| formula | symmetry | case | theory | remark | formation energy per atom [eV/atom] | expt. |
|---|---|---|---|---|---|---|
| Rh3Co2Ni | R32 | - | rSCAN | doubtful: it includes the strain energy of another functional's geometry | 0.02 | - |
| Ge3C | P-6m2 | - | r²SCAN | doubtful: it includes the strain energy of another functional's geometry | 0.60 | - |
| Na2SrGeS4 | I-42m | - | LDA | - | -1.26 | - |
| Ti2NbCo9 | Cmmm | - | r²SCAN | - | -0.07 | - |
| AlIn4GaSe6 | - | nanosheet | PET-OMat-S+D3(BJ) (machine-learned potential) | - | -0.47 | - |
| SrYTiB2O7 | R3 | - | GGA-PBEsol | - | -2.85 | - |
| Ca2Ti2MnO8 | C2/m | - | GGA-PBEsol | - | -2.91 | - |
| ZrTiSi2 | Pmn2_1 | - | SevenNet-l3i5 (machine-learned potential) | - | -0.84 | - |
| HfZrV2S8 | C2/m | - | PBE+D3(BJ) | - | -1.25 | - |
| MgZn7S6Se2 | P3m1 | - | PET-OMat-S (machine-learned potential) | - | -0.86 | - |
| CsAlBr4 | Pnma | - | GGA-PBE | - | -1.56 | - |
| SnGeSi18 | Cm | - | GGA-PBEsol | - | 0.04 | - |
| Ti4Pt4SnPb3 | P-43m | - | GGA-PBE | doubtful: it includes the strain energy of another functional's geometry | -0.54 | - |
| VMnC | I-4m2 | - | GGA-PBEsol | - | -0.23 | - |
| Mg2CdZnO4 | Amm2 | - | GGA-PBE | - | -1.87 | - |
| Y3ScB8 | P6/mmm | - | GGA-PBEsol | - | -0.68 | - |
| Mg3ZnO4 | I4/mmm | - | GGA-PBE | - | -2.38 | - |
| WMoSe2Te2 | P-6m2 | - | r²SCAN | doubtful: it includes the strain energy of another functional's geometry | -0.40 | - |
| γ-MoC | - | - | r²SCAN | - | -0.22 | formation enthalpy = -8.4 kJ/mol (simple hexagonal, 298 K) |
| TaNbP2 | Imm2 | - | PET-OMat-S+D3(BJ) (machine-learned potential) | - | -1.03 | - |
| Hf2ZrTiSe8 | P-3m1 | - | r2SCAN+D3(BJ) | - | -1.49 | - |
| Ge5Si3C4 | Pm | - | PET-MAD-S 1.6 (machine-learned potential) | - | 0.45 | - |
| CuSe | F-43m | - | PET-MAD-S 1.6 (machine-learned potential) | - | -0.20 | CuSe (P63/mmc): formation enthalpy = -39.6 kJ/mol (at 298 K, by calorimetry) |
| InGaAlN3 | P3m1 | - | vdW-DF2 | doubtful: it includes the strain energy of another functional's geometry | -0.61 | - |